DFT results

With DFT-PBEsol, we obtain for TlScS₂ (P6₃/mmc, hexagonal) a ΔHf of -1.42 eV/atom.

Calculations on FeMn₂CSn (P4/mmm, tetragonal) with DFT-PBE yield a ΔHf of -0.03 eV/atom.

Calculations on Mo6PtAl (P-4m2) with PET-OMat-S (machine-learned potential) yield a ΔHf of -0.19 eV/atom.

With DFT-PBEsol, we obtain for Sr₂TiSnO₆ (P4/mcc, tetragonal) a ΔHf of -2.79 eV/atom.

Calculations on Pt4SiGe3 (Pm) with PET-OMat-S (machine-learned potential) yield a ΔHf of -0.51 eV/atom.

Calculations on SrHgO2 (Pnma) with DFT-PBEsol yield a ΔHf of -1.63 eV/atom.

Experimentally, PtSi (Pnma) has a formation enthalpy of -120 kJ/mol (298.15 K). Calculations on PtSi (P6₃/mmc, hexagonal) with PET-MAD-S 1.6 (machine-learned potential) yield a ΔHf of -0.64 eV/atom.

Calculations on RbPbI₃ (Cmcm, orthorhombic) with PET-MAD-S 1.6 (machine-learned potential) yield a ΔHf of -1.32 eV/atom.

With DFT (LDA), we obtain for ordered Sn₁.₅Si₀.₅C (P3m1, trigonal) a ΔHf of 0.49 eV/atom.

With DFT-r2SCAN, we obtain for Pd2NiSi6 (I4/mmm) a ΔHf of -0.21 eV/atom.

Experiment gives GaAsO4 (P3121) a formation enthalpy of -240.6 kcal/mol (298 K). With SevenNet-l3i5 (machine-learned potential), we obtain for alpha-GaAsO4 (P3121) a ΔHf of -1.47 eV/atom.

Calculations on ZrTi₂N₃ (I4/mmm, tetragonal) with DFT-PBE yield a ΔHf of -1.69 eV/atom.

Calculations on CdMnTe2 (R3m) with DFT-r2SCAN (remark: not the ground state; doubtful: it includes the strain energy of another functional's geometry) yield a ΔHf of -0.55 eV/atom.

With DFT-PBE, we obtain for ordered CoPdSi₀.₅Ge₀.₅ (Pm, monoclinic) a ΔHf of -0.37 eV/atom.

Calculations on PbSi3Ge4 (Pm) with PET-MAD-S 1.6 (machine-learned potential) yield a ΔHf of 0.15 eV/atom.

With DFT-PBE, we obtain for Ba3Zr2S7 (I4/mmm) a ΔHf of -1.91 eV/atom.

With AM05, we obtain for Ca₃BeF₈ (Cmmm, orthorhombic) a ΔHf of -3.57 eV/atom.

Calculations on ordered Si₀.₅Ge₀.₅ (Cm, monoclinic) with DFT-PBEsol yield a ΔHf of 0.01 eV/atom.

Calculations on FeNi4S8 (R-3m) with DFT-PBE (remark: doubtful) yield a ΔHf of -0.24 eV/atom.

Calculations on ordered Sc₀.₅In₀.₅N (R3̄m, rhombohedral) with PET-OMat-S+D3(BJ) (machine-learned potential) yield a ΔHf of -0.99 eV/atom.

Calculations on CdSc2Te4 (I-4) with DFT (LDA) yield a ΔHf of -0.71 eV/atom.

Calculations on Li2Nb2O3S3 (R3) with SevenNet-l3i5 (machine-learned potential) yield a ΔHf of -1.58 eV/atom.

With DFT-PBEsol, we obtain for LiAgNiTe₂ (C2/m, monoclinic) a ΔHf of -0.02 eV/atom.

With PW91, we obtain for GeSiN2O (P1) (P1 order with 62% unlike pairs) (remark: doubtful: it includes the strain energy of another functional's geometry) a ΔHf of -1.01 eV/atom.